Task: estimate the SCAN result for trigonal AlYN2 (P3m1, No. 156) (ε_biax = -1.5% in the (10-10) plane).
Answer: energy relative to the unstrained cell 4.524 meV/atom and mean in-plane stress, positive in tension -3.355 GPa

Task: estimate the r²SCAN result for Sr2HFCl2 (P-4m2).
Answer: lowest optical phonon at the zone centre (negative if imaginary) 105.1 cm⁻¹, mean electronic relative permittivity 3.030, long-wavelength refractive index (mean over directions) 1.741 and birefringence (extraordinary less ordinary index) 0.002

Task: estimate the r²SCAN+rVV10 result for rhombohedral CrHgF6 (R-3, No. 148).
Answer: volume 12.9 Å³ per atom
In experiments on CrHgF6 (R-3), the volume is 13.54 Å³/atom (diffraction).

Task: estimate the HISS+SOC result for trigonal PbAlP (P3m1, No. 156).
Answer: computed band gap 0.00 eV

Q: What does BEEF-vdW give for trigonal TaAl2C3 (P-3m1, No. 164)?
A: The volume is 10.4 Å³ per atom.

Q: What does PET-OMat-S (machine-learned potential) give for cubic InIr4Y (F-43m, No. 216) (remark: without LO-TO splitting)?
A: The highest zone-center phonon is 232 cm⁻¹.

Task: estimate the HSE result for Sc3RuAg2 (P4/mmm) (-1% uniaxial strain along [001]).
Answer: volume 18.8 Å³ per atom

Task: estimate the r²SCAN result for MgPb2SnTe4 (C2/m).
Answer: volume 32.1 Å³ per atom

Q: What does MN15-L give for orthorhombic SnCu2Te3 (Imm2, No. 44) (pressurized to 3 GPa)?
A: The density of states within about 0.2 eV of the Fermi level is 0.052 states/eV per atom.

Task: estimate the GGA-PBEsol result for tetragonal Al3NiRhRu (P4mm, No. 99).
Answer: bulk modulus 199 GPa

Q: What does r²SCAN give for BaAg2Se2 (I4/mmm)?
A: The volume is 25.1 Å³ per atom.

Task: estimate the MS2 result for tetragonal InWTi2 (P4/mmm, No. 123) (uniaxially strained by +3% along [110]).
Answer: density of states within about 0.2 eV of the Fermi level 0.611 states/eV per atom and mean Fermi velocity 3.498 10⁵ m/s

Q: What does DFT-LDA give for Ti2MoCr (Fm-3m) (remark: not the ground state)?
A: The computed band gap is 0.00 eV.

Task: estimate the TASK result for CsInS2 (R-3m).
Answer: electron effective mass 0.45 electron masses

Q: What does vdW-DF-cx give for SiZr2TiO8 (Cmm2)?
A: The hole mass (harmonic mean over directions) is 2.231 m_e.

Task: estimate the r²SCAN+D3(BJ) result for monoclinic ordered Cd0.25Zn0.5Hg0.25Se0.25Te0.75 (Cm, No. 8) (ε_biax = +2% in the (001) plane).
Answer: computed smallest direct gap 0.795 eV